First-principles data

| Compound | Space group | System | Functional | Volume [Å³ per atom] | measured |
|---|---|---|---|---|---|
| CdTe | I4/mmm | - | r2SCAN+rVV10 | 32 | CdTe (F-43m): volume 34.01 Å³/atom (diffraction) |
| orthorhombic PdSn | - | -0.8% uniaxial strain parallel to [010] | DFT-PBEsol | 19 | unstrained PdSn (Pnma): volume 18.74 Å³/atom (diffraction) |
| RuAl₂ | I4/mmm | - | PET-OMat-S (machine-learned potential) | 14 | - |
| FeCoPt₂Ni₂ | P-6m2 | pressure: 2 GPa | EAM (force field) | 12 | - |
| KMg4Bi3 | P4/mmm | - | DFT-r2SCAN | 32 | - |
| Y2Ni4InSi3 | P-4m2 | - | DFT-r2SCAN | 16 | - |
| Au4CuSn4 | I-42m | - | HSEsol | 21 | - |
| SrPdZnAsSb | P4/nmm | - | DFT-r2SCAN | 22 | - |
| Al₂NP | R3m | pressure: 6 GPa | TM | 14 | - |
| C₂N₄O₄S₃ | C2/c | -1% (001) biaxial strain | rVV10 | 15 | unstrained C2N4O4S3 (C2/c): volume 15.61 Å³/atom (293 K, diffraction) |
| ZrSnSSe₃ | Cm | +0.8% (100) biaxial strain | rev-vdW-DF2 | 26 | - |
| HgSnSeTe | P3m1 | - | rVV10 | 34 | - |
| PtSe₂ | P2₁/c | - | r2SCAN+rVV10 | 22 | PtSe2 (P-3m1): volume 20.18 Å³/atom (diffraction) |
| NbPt2Al3 | P4/mmm | - | rMS-RPBEl | 15 | - |
| C₁₂H₁₆Cl₄N₂O₆Pt | P-1 | pressure: 2 GPa | PET-MAD-S 1.6+D3(BJ) (machine-learned potential) | 10 | C12H16Cl4N2O6Pt (P-1) at ambient pressure: volume 11.36 Å³/atom (173 K, diffraction) |
| ordered Mg₀.₂₅Cd₀.₇₅Te | I-42m | +0.75% (110) biaxial strain | DFT-PBEsol | 34 | - |
| ScB₃N₄ | Amm2 | chemically ordered, Imm2 | PET-OMat-S (machine-learned potential) | 8 | - |
| Cd₃HgZn₄S₈ | R3m | - | PET-OMat-S (machine-learned potential) | 23 | - |
| Nb₂Se | C2/m | - | DFT-PBEsol | 18 | volume 18.51 Å³/atom (diffraction) |
| Rb₂TeCl₄Br₂ | I4/mmm | +1.6% uniaxial strain parallel to [110] | DFT-r2SCAN | 32 | - |
| V2Co3 | Cmcm | - | DFT-HSE06 | 11 | - |
| Cd₄Cu₃ | I4/mmm | - | DFT-PBEsol | 16 | - |
| 2H-ScCuO₂ | P6₃/mmc | - | DFT-PBEsol | 13 | volume 12.79 Å³/atom (300 K, diffraction) |
| TiSn₃S₆Se₂ | C2 | -1.6% (100) biaxial strain | DFT-PBEsol | 23 | - |
| Fe₂Ir₄Cu₃ | C2/m | - | DFT-PBEsol | 13 | - |
| ZrNiPdSi2 | I-4m2 | - | SevenNet-0 (machine-learned potential) | 15 | - |
| AuSnSb | F-43m | - | PET-OMAD-S (machine-learned potential) | 25 | - |
| FePd5Sb | P4/mmm | -1.5% uniaxial strain along [110] | DFT-PBEsol | 16 | - |
| CdHg3S4 | P-43m | +3% biaxial strain in the (110) plane | DFT-PBEsol | 26 | - |
| Ba₃SnHf₂O₉ | P4/mmm | pressure: 1.5 GPa | DFT-PBEsol | 14 | - |
| ordered Mg₀.₄Zn₀.₆S | Imm2 | -1% uniaxial strain parallel to [010] | DFT-HSE06 | 21 | - |
| Ba₂CdBi₂ | Cmc2₁ | - | DFT-HSE06 | 40 | - |